DFT results

| crystal | space group | system | method | remark | result | experimental value |
|---|---|---|---|---|---|---|
| Co3Ga2Ge | Cmmm | spins ferromagnetic | BEEF-vdW | doubtful: it includes the strain energy of another functional's geometry | E_f -0.16 eV/atom | - |
| Nb₄Mn₄As₇ | Fmm2 | - | PBE | - | net spin moment 0.19 μB/atom | - |
| MgGeAs2 | I-42d | -1.2% biaxial strain in the (100) plane | SevenNet-l3i5+D3(BJ) (machine-learned potential) | - | E(ε) − E(0) 1.233 meV per atom; mean in-plane stress (negative in compression) -0.681 GPa | - |
| Rh3Pt2Ni | P3m1 | - | SevenNet-l3i5 (machine-learned potential) | not the ground state | Hill shear modulus 64.76 GPa; isotropic Young's modulus in the Voigt–Reuss–Hill (VRH) scheme 178.4 GPa; elastic tensor component C11 340.4 GPa; elastic tensor component C12 208.5 GPa; elastic tensor component C13 182.7 GPa; elastic tensor component C33 348.4 GPa | - |
| LiAg₂PCl₆ | R3 | ε_biax = -2% in the (0001) plane | HSE06+D3 | - | volume 32.7 Å³/atom | - |
| Sc₅Ge₃ | P6₃/mcm | ε_biax = -3% in the (0001) plane | HSE06 | doubtful: the average over energy may be far from the value at the Fermi level itself, and can even change the other way | density of states N(E) averaged over approximately E_F ± 0.4 eV 0.403 states/eV per atom | - |
| La₆IrO₁₂ | R3̄ | - | r2SCAN | - | E_f -3.19 eV/atom | - |
| Nb2MoGe2Si4 | C2 | at 6 GPa | rVV10 | - | density of states N(E) averaged over approximately E_F ± 0.2 eV 0.352 states/eV per atom | - |
| ScSb₃Se₄Te₂ | Cm | ε_[010] = -1%, uniaxial | r2SCAN+rVV10 | - | electron effective mass 0.31 m0 | - |
| LaInOSe₂ | Aem2 | - | HSE06 | - | calculated E_g^dir 1.713 eV | - |
| full-Heusler MnCo₂Ge | - | ε_biax = +1.5% in the (001) plane | PBEsol | - | net spin moment 1.25 μB/atom | unstrained MnCo2Ge (Fm-3m): saturation moment per atom 1.278 μB (saturation magnetisation) |
| Ti₂Ag₃ | I4/mmm | P = 5 GPa | HSE06 | - | volume 16.7 Å³/atom | - |
| C₈H₆F₃NO | P1̄ | P = 3 GPa | TASK | - | calculated E_g^dir 3.842 eV | - |
| KInAs | C2/m | cell parameters taken from RbInAs | r2SCAN | - | isotropic aggregate V_S 1.758 km s⁻¹; Debye temperature (elastic) 180.0 K | - |
| ZnHgSSe | P3m1 | -4.5% biaxial (101̄0) strain at constant perpendicular cell length | rVV10+U | - | reciprocal of the direction-averaged inverse hole effective mass 0.149 m0; E(ε) − E(0) 44.47 meV per atom; mean in-plane stress (negative in compression) -6.798 GPa | - |
| Ti₃Co₂Cu₃ | P6̄2m | - | MS1 | - | density of states N(E) averaged over approximately E_F ± 0.2 eV 0.540 states/eV per atom | - |
| Mg6SnAl | P4/mmm | on the lattice of Mg6GaAl | OFR2 | - | density of states N(E) averaged over approximately E_F ± 0.2 eV 0.400 states/eV per atom | - |
| In₂AlP₂As | P3m1 | ε_biax = +1.6% in the (0001) plane | PET-OMAD-S (machine-learned potential) | - | E(ε) − E(0) 5.095 meV per atom; mean in-plane stress (negative in compression) 2.038 GPa | - |
| CoPdNi₄ | C2/m | ε_[100] = +3%, uniaxial | PET-OMat-S (machine-learned potential) | - | volume 11.7 Å³/atom | - |
| B₄P₃As | R3m | - | r2SCAN | - | D_calc 3.602 g cm⁻³; mean NN distance 1.970 Å; unit-cell edge length a 3.252 Å; unit cell dimension c 31.87 Å; average nearest-neighbor distance at the 4-coordinate B site 1.992 Å | - |
| NiGe₂ | C2/m | ε_[100] = -1.5%, uniaxial | r2SCAN | - | density of states N(E) averaged over approximately E_F ± 0.2 eV 0.313 states/eV per atom; E(ε) − E(0) 1.520 meV per atom; stress along the uniaxial loading direction (positive for tension) -2.091 GPa | - |
| CaPdCl₆ | R3̄m | - | HSE06+D3 | - | calculated band gap 2.27 eV | - |
| HfZr2SiC4 | P3m1 | at 10 GPa | HSE06 | - | calculated band gap 1.33 eV | - |
| Mg₃Cd₂S₂Te₃ | Cm | - | r2SCAN | - | E_f -0.99 eV/atom | - |